Simulation summary

At the r2SCAN meta-GGA level, tetragonal intermetallic Nb5Mo3 (space group P4/mmm, #123) shows a cell volume per atom of 17.0 Å^3/atom.
According to r2SCAN+D3(BJ)-ATM, tetragonal scheelite bismuth vanadium tetraoxide (space group I4_1/a, #88) has a cell volume per atom of 12.6 Å^3/atom. Experiment gives BiVO4 (Pbcn) a volume of 13.51 Å³/atom (diffraction).
At the rVV10 level, orthorhombic niobium vanadium oxide (NbVO5) (space group Pmn2_1, #31) shows a cell volume per atom of 13.5 Å^3/atom.
At the DFT (PBEsol) level, rhombohedral cesium strontium bromide (space group R-3, #148) shows a cell volume per atom of 43.4 Å^3/atom.
According to r2SCAN+D3(BJ), La2Bi2O4I3Br (space group I4mm) has a cell volume per atom of 24.7 Å^3/atom.
According to r2SCAN+rVV10, Ta3Fe (space group Pm-3n) has a cell volume per atom of 15.9 Å^3/atom.
According to HSE12+SOC, monoclinic ordered Mg0.25Hg0.75S0.5Te0.5 (space group Cm, #8) has a cell volume per atom of 29.5 Å^3/atom.
At the DFT (PBEsol) level, monoclinic ordered Ba1.5Sr1.5Sn0.5Ge1.5Pb (space group C2, #5) shows a cell volume per atom of 33.6 Å^3/atom.
At the PET-MAD-S 1.6 (machine-learned potential) level, CsKCd2Sb2 (space group P-3m1) shows a cell volume per atom of 37.6 Å^3/atom.
According to PET-OMat-S (machine-learned potential), tetragonal intermetallic TaV2Fe3 (space group P4/mmm, #123) has a cell volume per atom of 12.6 Å^3/atom.
At the MACE-MPA-0 (machine-learned potential) level, Ca3Mg4La (space group P4/mmm) shows a cell volume per atom of 31.2 Å^3/atom.
According to DFT (PBEsol), orthorhombic intermetallic Ba4ZnAg3Pb4 (space group Imm2, #44) has a cell volume per atom of 31.7 Å^3/atom.
According to r2SCAN meta-GGA, trigonal intermetallic Ba2Rh (space group P-3m1, #164) has a cell volume per atom of 42.8 Å^3/atom.
According to PET-OMat-S (machine-learned potential), Ba4Si2Te5S3 (space group P1) has a cell volume per atom of 36.5 Å^3/atom.
According to DFT (PBEsol), rhombohedral ordered Mo1.5W0.5O3 (space group R3, #146) has a cell volume per atom of 10.4 Å^3/atom.
At the PET-MAD-S 1.6 (machine-learned potential) level, monoclinic CdBaSbBr (space group C2/m, #12) (remark: doubtful) shows a cell volume per atom of 35.0 Å^3/atom.